[rev-vdW-DF2] 3R-MoSe₂, uniaxial ε_[0001] = +2%, ε_⊥ = 0: hole conductivity effective mass (directional harmonic mean) = 1.048 mₑ, ΔE vs. the undeformed cell = 0.794 meV per atom, σ_uniaxial (tensile > 0) = 0.741 GPa [experiment: MoSe2 (P63/mmc): hole mass 0.6 m_e (monolayer, 80 K, micro-ARPES)]
[r²SCAN] ZnSiO₃ (space group R32), (0001)-plane biaxial strain: -0.5% (remark: doubtful): hole conductivity effective mass (directional harmonic mean) = 1.292 mₑ
[GGA-PBEsol] Tl₂GeSe₃ (space group P1̄), (001)-plane biaxial strain: -0.75%: hole conductivity effective mass (directional harmonic mean) = 0.550 mₑ, ΔE vs. the undeformed cell = 0.407 meV per atom, half-trace of the in-plane stress tensor (compression negative) = -0.245 GPa
[r2SCAN+rVV10] MgGeO₂ (space group Cm) (remark: doubtful): hole conductivity effective mass (directional harmonic mean) = 1.834 mₑ